Task: estimate the r²SCAN result for a (114)-oriented Fe₄CoSiB₂ surface (space group I4/mcm, tetragonal).
Answer: γ_surf 2.3 J m⁻²

Q: What does r²SCAN give for LiBiO₂ (space group P4/nmm, tetragonal)?
A: The theoretical smallest direct gap is 2.01 eV.

Task: estimate the r²SCAN result for Cu₂TaO₄ (space group I4₁/amd, tetragonal).
Answer: E_f -1.7 eV atom⁻¹

Q: What does GGA-PBEsol give for V3CS2 (space group R-3m)?
A: The B0 is 208 GPa.

Task: estimate the PBEsol+DMFT at 600 K with a fixed double counting, paramagnetic result for Ni3Sn4 (space group C2/m).
Answer: DMFT spectral gap in the paramagnetic state 0.0 eV, ratio of the DMFT effective mass to the band mass 1.20, linear specific-heat coefficient γ (DMFT, per f.u.) 7.1 mJ/(mol K²), max. local √⟨m_z²⟩ (DMFT) 0.96 μ_B and maximum persistent local moment μ_loc (one Cartesian component, paramagnetic DMFT) 0.00 μ_B
Experiment gives it a band gap of 0 eV (metallic, no gap).

Task: estimate the r2SCAN+rVV10 result for Co₂NiCu₃As₃ (space group P4/nmm, tetragonal).
Answer: mean atomic volume 13 A^3/atom

Q: What does r²SCAN give for iron germanide (FeGe) (space group Cmcm, orthorhombic)?
A: The E_f is 0.1 eV atom⁻¹.

Task: estimate the r2SCAN+rVV10 result for TbInZrS5 (space group Pnma).
Answer: E_f -1.6 eV atom⁻¹

Task: estimate the r2SCAN+U result for LaCu₃AlTc₃O₁₂ (space group P2₁/m, monoclinic).
Answer: B0 225 GPa

Task: estimate the r2SCAN+rVV10 result for Zn2AuSbO6 (space group P2/m).
Answer: mean atomic volume 12 A^3/atom

Task: estimate the r2SCAN+rVV10 result for SrGa₂BiAs (space group P2₁/m, monoclinic).
Answer: E_f -0.6 eV atom⁻¹

Q: What does r²SCAN give for Co₂HfSi (space group Fm3̄m, cubic)?
A: The mean atomic volume is 13 A^3/atom.

Q: What does r2SCAN+rVV10 give for LaCr₃As₃ (space group P2₁/m, monoclinic)?
A: The D_calc is 6.14 g/cc, the decomposition energy (negative if stable) is 183 meV/atom, the cohesive energy is 4.10 eV atom⁻¹ and the total density of states (TDOS) at EF is 0.52 per eV per atom.

Q: What does r2SCAN+U give for V₅O₈ (space group Pbca, orthorhombic)?
A: The D_calc is 4.94 g/cc, the decomposition energy (negative if stable) is 39 meV/atom and the total density of states (TDOS) at EF is 0.05 per eV per atom.

Q: What does r2SCAN+U give for NiIr₂O₅ (space group C2/c, monoclinic)?
A: The E_f is -0.9 eV atom⁻¹.

Q: What does r2SCAN+rVV10 give for BeNiHfS₄ (space group P3m1, trigonal)?
A: The D_calc is 4.89 g/cc, the decomposition energy (negative if stable) is 164 meV/atom, the cohesive energy is 5.08 eV atom⁻¹ and the total density of states (TDOS) at EF is 0.25 per eV per atom.

Q: What does r²SCAN give for Rb₃Rh₄F₁₆ (space group P4̄m2, tetragonal)?
A: The mean atomic volume is 16 A^3/atom.

Task: estimate the r2SCAN+rVV10 result for Ag4CoS3 (space group P-1).
Answer: mean atomic volume 20 A^3/atom

Task: estimate the r²SCAN result for Al₆B (space group R3̄, rhombohedral).
Answer: mean atomic volume 15 A^3/atom

Q: What does r2SCAN+U+rVV10 give for Mg₂MnSnO₆ (space group R3, rhombohedral)?
A: The E_f is -2.4 eV atom⁻¹.

Task: estimate the derived from AFQMC on cohesion (with the RPA's size correction) result for ZnGa₂GeAs₄ (space group I4̄2m, tetragonal).
Answer: electron correlation contribution to the cohesive energy 1.66 eV atom⁻¹

Q: What does r²SCAN give for anatase-type zirconia (spin-restricted)?
A: The mean atomic volume is 14 A^3/atom.
In the lab, ZrO2 (P21/c) shows a volume of 11.73 Å³/atom (298 K, diffraction).

Task: estimate the r2SCAN+U+rVV10 result for Ti₂SnO₆ (space group P4₂/mnm, tetragonal).
Answer: D_calc 5.24 g/cc

Q: What does r²SCAN give for a (010)-oriented Ti₂NiB₃ surface (space group Cmcm, orthorhombic) (spin-restricted)?
A: The γ_surf is 3.0 J m⁻².